Simulation summary

DFT-r2SCAN predicts that Cs2PO3 (space group C2/m, no. 12) has a volume of 23.4 Å³ per atom.

PBEsol gives configuration 822508 of TiN(001) with 2 more O, 1 more H and 1 fewer N than the pristine surface an energy from the start of -0.40 eV.

r2SCAN+rVV10 gives KSi3P3 (space group P2/m, no. 10) (NM calculation) a theoretical band gap of 1.59 eV.

DFT-r2SCAN gives HfHg2B(0001) surface (space group P-3m1, no. 164) a surface energy of 0.48 J/m².

DFT-HSE06 predicts that Zr2N2Se (space group P63/mmc, no. 194) has a theoretical band gap of 1.16 eV.

r2SCAN+rVV10 predicts that Rb6Ba3P4S16 (space group P-4, no. 81) has a density of 3.14 g/cm³, an energy above competing phases of 51 meV/atom and a cohesive energy of 3.90 eV/atom.

r2SCAN, with faces that PET-OMat relaxed and DFT didn't gives Ta2N3F (space group C2/m, no. 12) a formation energy of a 5 nm particle, from slabs that a learned potential alone relaxed of -1.579 eV per atom.

DFT-PBE predicts that TiN/2.1 nm HfO2/0.7 nm SiO2 (O-plane vacancies: 3, contact-plane vacancies: 4, 2nd plane: 4 C) has a work of separation of 9.09 J/m².

DFT-r2SCAN predicts that Pt2AuGa(102) surface (space group P4/mmm, no. 123) has a work function of 5.20 eV.

G0W0@r2SCAN predicts that GeS2 (space group P42/nmc, no. 137) has a theoretical band gap by G0W0 of 2.74 eV. In the lab, GeS2 (amorphous) shows an optical gap of 3.07 eV.

DFT-r2SCAN predicts that Li2TeO4 (space group C2/c, no. 15) has a volume of 10.6 Å³ per atom. Experiment gives Li2TeO4 (P4122) a volume of 10.82 Å³/atom (diffraction).

a learned potential, on slabs that it relaxed and DFT didn't predicts that CuNiF4 (space group Cmmm, no. 65) has a mean surface energy of the equilibrium shape, from slabs that a learned potential relaxed and DFT didn't of 0.56 J/m², a share of the equilibrium shape on its main form of face, from slabs that a learned potential relaxed and DFT didn't of 50 %, a flatness of the equilibrium shape, from slabs that a learned potential relaxed and DFT didn't of 1.07, an elongation of the equilibrium shape, from slabs that a learned potential relaxed and DFT didn't of 1.11 and a sphericity of the equilibrium shape, from slabs that a learned potential relaxed and DFT didn't of 0.92.